First-principles data

At the r²SCAN level, TiTa5Mn6C2 (I41md) shows a volume of 13.9 Å³ per atom.
According to r²SCAN, NiScF7 (Imma) has a volume of 13.4 Å³ per atom.
At the r2SCAN+rVV10 level, Sc8Zr3S13 (P-1) shows a volume of 18.7 Å³ per atom.
At the r2SCAN+U level, Li2CrO3 (Fddd) shows a volume of 8.3 Å³ per atom.
At the r²SCAN level, ReTaB (Cmcm, no. 63) shows a volume of 12.4 Å³ per atom.
At the r²SCAN level, Ca3RuO5 (P-1) shows a volume of 13.0 Å³ per atom.
According to r²SCAN, Ag$_2$FeMg (Pmma, no. 51) has a volume of 16.2 Å³ per atom.
At the r²SCAN level, CuIn3O6 (Ia-3) shows a volume of 12.3 Å³ per atom.
At the r2SCAN+U level, CrAuCuO$_5$ (P2$_1$/m, no. 11) shows a volume of 14.0 Å³ per atom.
According to r²SCAN, Al$_{16}$Fe$_7$Nb$_6$ (Fm$\bar{3}$m, no. 225) has a volume of 14.4 Å³ per atom.
At the r²SCAN level, PdF$_4$ (palladium(IV) fluoride) (R$\bar{3}$, no. 148) shows a volume of 12.9 Å³ per atom. Experiment gives PdF4 (Fdd2) a volume of 12.57 Å³/atom (diffraction).
At the HSE06 level, OsMg$_2$TlO$_6$ (C2, no. 5) shows a volume of 11.9 Å³ per atom.